[PBE] Sb2SiWO8 (Pm) (remark: doubtful: it includes the strain energy of another functional's geometry): formation energy = -1.80 eV per atom
[BLYP] PdAg4Cd2In (R-3m): average volume per atom = 20.5 Å3/atom
[PBEsol] AsTe (Fm-3m), +1% biaxial strain in the (001) plane: calculated density = 6.609 g cm⁻³, average nearest-neighbor distance ⟨dNN⟩ = 2.915 Å, minimum first-shell coordination distance d_min of Te = 2.915 Å, longest Te–X distance (X = first-shell neighbor) = 2.954 Å, (001) out-of-plane strain = -0.359 %
[PBE+U] Mg5ZrCr4O15 (Pmm2): magnetic moment per atom = 0.00 Bohr magnetons per atom
[PBEsol] tetragonal spinel ZnV2O4: a = 5.848 Å, lattice constant c = 8.394 Å, calculated density = 5.350 g cm⁻³, average nearest-neighbor distance ⟨dNN⟩ = 1.953 Å; vs observed: a = 5.953, c = 8.374 Å (1.8 K, neutron powder diffraction); ZnV2O4 (spinel, Fd-3m): density = 5.16 g/cm³ (X-ray density)
[optB88-vdW] ReSSe (R3m): stiffness matrix element C13 = 31.56 GPa, stiffness matrix element C33 = 53.55 GPa, stiffness matrix element C44 = 13.61 GPa, Poisson's ratio (Hill) = 0.302
[LDA] WZ aluminum arsenide, +1.5% uniaxial strain along [1-100], other dimensions held: softest optical mode frequency at q = 0 (negative if unstable) = 68.71 cm^-1, average high-frequency dielectric constant = 9.547, static refractive index n(0) averaged over directions = 3.090; vs observed: unstrained AlAs (zinc-blende, F-43m): electronic permittivity = 8.2; unstrained AlAs (zincblende, F-43m): refractive index = 3.3 (wavelength between 540 and 590 nm)
[GW (G0W0@LDA)] h-boron nitride: computed band gap = 4.95 eV; vs observed: band gap = 6.4 eV (hexagonal, approximate)
[PBEsol] WSe2 (tungsten diselenide), two-dimensional structure, +4% biaxial strain in its plane: average nearest-neighbor distance ⟨dNN⟩ = 2.551 Å, vertical height h between the lowest and highest atoms = 3.254 Å, minimum first-shell coordination distance d_min of W = 2.551 Å, longest W–X distance (X = first-shell neighbor) = 2.551 Å
[PBEsol] Nb (niobium) (Im-3m), +2% biaxial strain in the (001) plane, other dimensions held: D(E) averaged from about 0.2 eV below to about 0.2 eV above EF = 1.553 states/eV per atom, average vF = 5.456 10⁵ m/s, average of the two in-plane principal stresses (tension taken as positive) = 7.565 GPa
[GFN1-xTB (tight binding)] wurtzite indium arsenide: Voigt–Reuss–Hill shear modulus = 14.56 GPa, Hill Young's modulus EH = 40.00 GPa, stiffness matrix element C11 = 72.76 GPa, stiffness matrix element C12 = 44.92 GPa, stiffness matrix element C13 = 37.64 GPa, stiffness matrix element C33 = 91.09 GPa; vs observed: InAs (F-43m): shear modulus = 28 GPa, Young's modulus = 76 GPa (polycrystal)
[LDA] FeMo2 (P-3m1), P-3m1 order with 42% unlike pairs: D(E) averaged from about 0.4 eV below to about 0.4 eV above EF = 1.002 states/eV per atom, spin polarisation in the vicinity of the Fermi level = 2.68 %, largest on-site spin moment = 1.887 μB
[TPSS] TiWPtAl (P4mm): D(E) averaged from about 0.2 eV below to about 0.2 eV above EF = 0.776 states/eV per atom, average vF = 3.461 10⁵ m/s
[PBEsol] rock-salt chromium nitride (remark: not the ground state): D(E) averaged from about 0.2 eV below to about 0.2 eV above EF = 1.198 states/eV per atom, average vF = 2.441 10⁵ m/s, spin polarisation in the vicinity of the Fermi level = 58.99 %, Voigt–Reuss–Hill shear modulus = 94.68 GPa, Hill Young's modulus EH = 244.0 GPa, stiffness matrix element C11 = 417.8 GPa; vs observed: Young's modulus = 400 GPa (298 K); CrN (Fm-3m): C11 = 540 GPa (film, X-ray diffraction strain analysis of a polycrystalline coating)
[PET-OMAD-S (machine-learned potential)] wurtzite GaN (P63mc), +2% uniaxial strain along [0001]: elastic strain energy = 4.665 meV per atom, longitudinal stress in uniaxial tension (+) or compression (−) = 6.481 GPa
[rigid-ion Morse (force field)] 2H-copper aluminum oxide (P63/mmc): softest optical mode frequency at q = 0 (negative if unstable) = -83.13 cm^-1
[HSE06@PBE] ordered Mg0.5Cd0.25Zn0.25O (P3m1), +1% biaxial strain in the (11-20) plane: computed smallest valence-to-conduction band gap at the same k-point = 2.372 eV
[WC] ordered Sn0.25Ge0.25Si0.5O2 (Imm2) (remark: doubtful: it includes the strain energy of another functional's geometry): formation energy = -2.14 eV per atom
[vdW-DF-cx] Al4N3As (P3m1) (remark: doubtful: the cells may differ in a second way, such as a distortion that only some of them made, so their differences needn't come from the stated change): D(E) averaged from about 0.4 eV below to about 0.4 eV above EF = 0.151 states/eV per atom
[MACE-MPA-0 (machine-learned potential)] cubic BaNbO3, +4.5% shear strain between [110] and [001]: elastic strain energy = 5.246 meV per atom, tangential stress = 2.655 GPa
[PBEsol] La2Co3 (Cmce), +1.6% uniaxial strain along [001]: a = 4.683 Å, unit-cell edge length b = 10.04 Å, lattice constant c = 7.706 Å, calculated density = 8.333 g cm⁻³, average nearest-neighbor distance ⟨dNN⟩ = 2.570 Å, minimum first-shell coordination distance d_min of Co = 2.341 Å; vs observed: La2Co3 (Cmce): a = 4.853, b = 10.35, c = 7.801 Å (diffraction, on the paper's own axes)
[PBEsol] HfGeSi4Sb8 (I-4): average volume per atom = 25.9 Å3/atom
[HSE06@PBE] Ga2AlPAs2 (I-4m2), -3.6% biaxial strain in the (100) plane: computed smallest valence-to-conduction band gap at the same k-point = 1.599 eV
[PBE+D3(BJ)] GePbCSn (P-4m2) (remark: doubtful): D(E) averaged from about 0.2 eV below to about 0.2 eV above EF = 0.205 states/eV per atom